DFT results

formula  symmetry  theory  theoretical energy gap [eV]  measured
Y6SbAs2S3  C2/m, No. 12  DFT (r2SCAN)  0.00  -
PaPuS4  P4/mmm  hybrid DFT (HSE06)  0.88  -
NiTa4As  I422, No. 97  DFT (r2SCAN)  0.00  -
NbCu2CsTe4  Pna21, No. 33  hybrid DFT (HSE06)  1.63  -
CsNaB2H8  R-3m, No. 166  hybrid DFT (HSE06)  6.77  -
AuCuLa6  I4/mmm, No. 139  DFT (r2SCAN)  0.00  -
ZnFe2(SeO3)4  Pc  hybrid DFT (HSE06)  3.48  -
pseudowollastonite-type SrGeO3  C2/c  hybrid DFT (HSE06)  5.28  band gap 5.2 eV (optical transmission)
NpSrBr6  C2/m, No. 12  hybrid DFT (HSE06)  2.90  -
V2RhAg2S6  P-1, No. 2  DFT (r2SCAN)  0.81  -
PaRbCsBr6  P-31c, No. 163  hybrid DFT (HSE06)  3.38  -
PdCdF6  R-3, No. 148  GW (G0W0 from r2SCAN)  5.10  -
C10H12Cl2CuN4O2  P-1  hybrid DFT (HSE06)  2.47  -
cubic PdS2  -  DFT (r2SCAN)  0.00  PdS2 (Pbca): band gap 0.7 eV
MnHf2B2  P4/mbm, No. 127  DFT (r2SCAN)  0.00  -
NbCs6F12  R-3, No. 148  hybrid DFT (HSE06)  0.00  -
Sr5Ge2P6  Pbam  hybrid DFT (HSE06)  0.30  -
ScCuCe2S5  Cmc21, No. 36  hybrid DFT (HSE06)  0.84  -
PtNi3La2As4  P-4m2, No. 115  hybrid DFT (HSE06)  0.00  -
TaLiO2F2  P21/c, No. 14  hybrid DFT (HSE06)  5.80  -
Fe4Hf3Ge2Si2  Immm, No. 71  DFT (r2SCAN)  0.00  -
PtCaCl6  C2/c, No. 15  hybrid DFT (HSE06)  3.28  -
Rb2KCeF6  P21/c  r2SCAN+U  2.37  -
PuRb6O6  R-3, No. 148  hybrid DFT (HSE06)  2.63  -